Computed values

GFN1-xTB (tight binding) run on GeSi2Sn2 in Imm2, uniaxial strain ε = +2.4% along [100] finished: mean atomic volume = 26.6 Å³/atom
PBEsol run on Ge2LiNaO10Ta2 in C2 finished: mean atomic volume = 12.5 Å³/atom
WC run on magnesium tin nitride (MgSnN2) in R3m finished: mean atomic volume = 14.1 Å³/atom
r2SCAN run on Ta4VN5 in P-6m2 finished: mean atomic volume = 10.4 Å³/atom
WC run on Ba2O6SnZr in P4/mmm, ε_biax = +3% in the (100) plane finished: mean atomic volume = 15.1 Å³/atom
CHGNet 0.3.0 (machine-learned potential) run on α-Zr in P63/mmc finished: mean atomic volume = 23.5 Å³/atom; vs measured: volume 23.28 Å³/atom (diffraction)
PBEsol run on CaO9Pb2Zr3 in P4mm, ε_biax = -1.5% in the (001) plane finished: mean atomic volume = 14.1 Å³/atom
PET-OMat-S (machine-learned potential) run on NTaTi in P4/nmm, ε_biax = -1% in the (100) plane finished: mean atomic volume = 12.8 Å³/atom
r2SCAN run on Ir3SeTe5 in Cm finished: mean atomic volume = 23.4 Å³/atom
SCAN run on antimony (Sb) in Fm-3m finished: mean atomic volume = 26.6 Å³/atom; vs measured: volume 24.49 Å³/atom (diffraction)
PBE run on GaIn3N4 in Pm finished: mean atomic volume = 14.9 Å³/atom
PBE run on cesium cobalt trichloride (CsCoCl3) in P6_3/mmc, ferromagnetic (0001) sheets with alternating magnetization finished: mean atomic volume = 28.4 Å³/atom; vs measured: CsCoCl3 (P63/mmc): volume 27.09 Å³/atom (diffraction)
MACE-MPA-0 (machine-learned potential) run on Ge3N8Si3 in Pm, ε_biax = -1.2% in the (100) plane finished: mean atomic volume = 11.4 Å³/atom
rigid-ion Morse (force field) run on tetragonal CaTiO3 in I4/mcm, -2% biaxial strain in the (001) plane finished: mean atomic volume = 11.0 Å³/atom; vs measured: unstrained CaTiO3 (I4/mcm): volume 11.76 Å³/atom (298 K, diffraction)
GFN1-xTB (tight binding) run on C4Ge3Si5 in P3m1, at 4.5 GPa finished: mean atomic volume = 15.2 Å³/atom
PET-OMat-S+D3(BJ) (machine-learned potential) run on trigonal Se in P3221, -2.4% biaxial strain in the (10-10) plane finished: mean atomic volume = 24.9 Å³/atom; vs measured: unstrained Se (P3221): volume 27.10 Å³/atom (diffraction)
PW91 run on TiVSi2 in Pmmm finished: mean atomic volume = 13.8 Å³/atom
PET-OMAD-S (machine-learned potential) run on AgAl in P-3m1 finished: mean atomic volume = 16.3 Å³/atom; vs measured: AgAl (R-3m): volume 17.18 Å³/atom (diffraction)
MACE-MPA-0 (machine-learned potential) run on O9Pb3Ti2Zr in P-3m1 finished: mean atomic volume = 13.5 Å³/atom
PBEsol run on Ge5Si in Imm2, +0.75% biaxial strain in the (001) plane finished: mean atomic volume = 22.5 Å³/atom
MACE-MPA-0 (machine-learned potential) run on KLaO6Sn2 in P4/mmm finished: mean atomic volume = 13.8 Å³/atom
PET-OMAD-S (machine-learned potential) run on C2HfNb in R-3m finished: mean atomic volume = 11.6 Å³/atom
rSCAN run on delta′-niobium nitride in P6_3/mmc finished: mean atomic volume = 11.0 Å³/atom; vs measured: volume 10.55 Å³/atom (diffraction)
LDA run on zinc-blende ZnS, uniaxial strain ε = +2% along [111] finished: mean atomic volume = 18.7 Å³/atom; vs measured: unstrained ZnS (F-43m): volume 19.84 Å³/atom (diffraction)